cubic ZnSe (space group Fm3̄m)
functional: RPA@r2SCAN
total-energy difference E − E_R3̄m: 160.2 meV per atom

tetragonal Ca₄Sn₃O₁₀ (space group I4/mmm)
functional: rigid-ion Morse (force field)
average volume per atom: 13.2 Å³/atom

Li2PbSn (space group F-43m)
functional: sX-LDA
density of electronic states g(E) within roughly 0.2 eV on either side of the Fermi level: 0.354 states/eV per atom
average band velocity magnitude at EF: 6.769 10⁵ m/s

orthorhombic Cs₃RbIr₂Cl₂Br₁₀ (space group Pmm2), at 8 GPa
functional: BEEF-vdW
remark: doubtful: the smearing may have much effect on the result
magnetization M: 0.10 μB/atom

monoclinic C₂N₂O₆S₂ (space group C2/c), at 3 GPa
functional: LDA
remark: doubtful
hole effective mass mh* harmonically averaged over directions: 5.557 mₑ

pyrochlore PbSnO₃, at 6 GPa
functional: r2SCAN
average volume per atom: 14.4 Å³/atom
measured: PbSnO3 (Fd-3m) at ambient pressure: volume = 15.39 Å³/atom (diffraction)

tetragonal BaAlSiF (space group P4/nmm)
functional: LDA
ΔEf: -1.85 eV/atom

Ni4AgSe8 (space group F-43m), +2.4% uniaxial strain along [111], other dimensions held
functional: HSE06
calculated electronic band gap: 0.00 eV

monoclinic Au₃Ni₄In₂ (space group C2/m)
functional: PBEsol
remark: without LO-TO splitting
highest Γ-point phonon frequency: 214 1/cm

cubic Au₆BBi₂ (space group Fm3̄m)
functional: PET-OMat-S (machine-learned potential)
lowest zone-center optical phonon frequency (negative if imaginary): 14.68 1/cm

tetragonal In₂Te₃ (space group I4₁md)
functional: PBEsol
hole effective mass mh* harmonically averaged over directions: 0.309 mₑ
median of the energy distribution of optical transitions: 3.871 eV
measured: In2Te3 (α, F-43m): hole mass = 1.23 m_e (334 K, Hall effect)

monoclinic C₆H₆Se₆ (space group P2₁/c), at the lattice parameters of C₆H₆S₆
functional: optPBE-vdW
remark: doubtful
electron effective mass: 1.25 mₑ

tetragonal V₅Ga₄ (space group I4/mmm)
functional: PET-OMat-S (machine-learned potential)
ΔEf: -0.14 eV/atom

orthorhombic Zr₂Co₂Li (space group Immm), uniaxial strain ∥ [010]: -2%
functional: MS2
remark: doubtful: the average over energy may be far from the value at the Fermi level itself, and can even change the other way
density of electronic states g(E) within roughly 0.2 eV on either side of the Fermi level: 0.787 states/eV per atom

β-InSe, uniaxial strain ∥ [0001]: -2%
functional: r2SCAN+D3(BJ)
lowest zone-center optical phonon frequency (negative if imaginary): 19.78 1/cm

tetragonal Pb₅S₂SeTe₂ (space group I4mm), at 0.5 GPa
functional: HSE06
calculated electronic band gap: 0.87 eV

ScGaN2 (space group P3m1), at 3 GPa
functional: r2SCAN
unit-cell edge length a: 3.355 Å
c: 5.226 Å
density ρ: 4.650 g/cm3
average nearest-neighbor distance: 1.979 Å

monoclinic HfSnPt₂S₈ (space group P2/m)
functional: rev-vdW-DF2
hole effective mass mh* harmonically averaged over directions: 0.714 mₑ

tetragonal MgWCo₄Ga₂ (space group P4/mmm)
functional: MACE-MPA-0 (machine-learned potential)
single-crystal elastic constant C44: 103.0 GPa
isotropic Poisson ratio (VRH): 0.338
vL (polycrystal): 5.083 km s⁻¹
transverse sound velocity vt of the polycrystalline aggregate: 2.515 km s⁻¹
Debye temperature from elastic wave velocities: 360.3 K

monoclinic Li₇Mn₅O₁₂ (space group P2/m)
functional: PBEsol
unit-cell edge length a: 4.860 Å
b lattice parameter: 8.433 Å
c: 5.006 Å
density ρ: 4.407 g/cm3
average nearest-neighbor distance: 1.940 Å
angle between the a and c axes of the conventional cell: 108.8 °

Cd3HgSSe3 (space group Pm)
functional: HSE06
ΔEf: -0.63 eV/atom

tetragonal Ta₃Pt₂ (space group I4/mmm)
functional: EAM (force field)
remark: doubtful: it relaxed to a cell whose proportions differ from the given one's by over 8%
lowest zone-center optical phonon frequency (negative if imaginary): 77.98 1/cm

CsSnI2Br (space group Pmmm), started as P21/m
functional: PBEsol
calculated electronic band gap: 1.35 eV
measured: CsSnI2Br (phase not stated): optical gap = 1.37 eV (Tauc plot)

monoclinic Ga₃Al₂N₃As₂ (space group Cm)
functional: r2SCAN
calculated electronic band gap: 0.00 eV

tetragonal Rb₂LaReN₄ (space group I4̄), at the lattice parameters of K₂LaReN₄
functional: HSE06
remark: doubtful: it relaxed to a cell whose proportions differ from the given one's by over 8%
calculated electronic band gap: 3.10 eV

tetragonal C₂ZnN₂ (space group I4̄2d), at 8 GPa
functional: HSE06+D3
average volume per atom: 13.6 Å³/atom

AgCu4NiSn2 (space group Pm)
functional: SevenNet-0 (machine-learned potential)
average volume per atom: 14.9 Å³/atom

monoclinic Ca₄HfZr₃S₁₂ (space group Pm)
functional: MACE-MPA-0 (machine-learned potential)
average volume per atom: 22.0 Å³/atom

monoclinic In₅AlP₆ (space group Pm)
functional: HSE06
unit-cell edge length a: 7.135 Å
b lattice parameter: 4.119 Å
c: 10.09 Å
density ρ: 4.406 g/cm3
average nearest-neighbor distance: 2.488 Å
angle between the a and c axes of the conventional cell: 90.03 °

rock-salt ZrS
functional: GFN1-xTB (tight binding)
average volume per atom: 20.5 Å³/atom
measured: ZrS (P4/nmm): volume = 19.88 Å³/atom (diffraction)

tetragonal Sr₂ZrPt₃Sb₄ (space group P4̄m2), (001) biaxial strain, ε = -1.2%
functional: HSE12s+SOC
calculated electronic band gap: 0.00 eV

A15 Nb₃Al (space group Pm3̄n), uniaxial strain ∥ [001]: -0.5%
functional: HSE06
average volume per atom: 17.2 Å³/atom